Simulation summary

We ran r2SCAN+rVV10 on ZrWCoSi2 (I-4m2) (+3% biaxial strain in the (110) plane) and found that its density of states within about 0.2 eV of the Fermi energy is 0.584 states/eV per atom, its spin polarization near E<sub>F</sub> is -14.33 %, its maximum local spin moment is 1.688 Bohr magnetons, its E<sub>strain</sub> is 30.62 meV atom⁻¹ and its mean in-plane stress (negative in compression) is 10.34 GPa. We ran DFT (PBEsol) on Pt2Mo-type Ni<sub>2</sub>Mo and found that its density of states within about 0.2 eV of the Fermi energy is 0.716 states/eV per atom, its average band velocity magnitude at E<sub>F</sub> is 3.846 10⁵ m/s, its Voigt–Reuss–Hill shear modulus is 105.3 GPa, its Hill Young's modulus E<sub>H</sub> is 278.2 GPa, its VRH Poisson's ratio is 0.321 and its polycrystalline longitudinal elastic wave velocity v<sub>l</sub> is 6.343 km/s. When La<sub>6</sub>Sb<sub>3</sub>Se<sub>2</sub>S (C2/m, #12) (ε_[010] = -1.5%, uniaxial) is calculated with CHGNet 0.3.0 (machine-learned potential), the atomic volume is 31.0 Å3/atom. When ThAg<sub>2</sub>K<sub>2</sub>S<sub>4</sub> (C2/m, #12) (ε_[100] = -1.6%, uniaxial) is calculated with HSE06 hybrid DFT, the lowest Γ-point phonon frequency excluding acoustic modes (imaginary reported as negative) is 58.12 cm-1. We ran r2SCAN+rVV10 on Sn<sub>2</sub>GeS<sub>5</sub>Se (P3m1, #156) (remark: doubtful: the gap is so narrow that the bands may be inverted) and found that its CBM effective mass is 0.51 m₀. We ran r2SCAN meta-GGA on ordered Ga<sub>0.25</sub>In<sub>0.75</sub>As (P2/m, #10) (P = 1.5 GPa) and found that its calculated band gap is 0.00 eV. Experimentally, Ga0.25In0.75As (alloy, F-43m) at ambient pressure has a band gap of 0.57 eV (12 K, band-to-band photoluminescence peak). We ran r2SCAN meta-GGA on B<sub>2</sub>NP (I-42d, #122) and found that its atomic volume is 8.6 Å3/atom. We ran DSH+SOC on La<sub>4</sub>S<sub>2</sub>TeSeH<sub>4</sub> (C2/m, #12) (ε<sub>biax</sub> = +1.5% in the (010) plane) and found that its calculated minimum vertical band gap is 2.938 eV.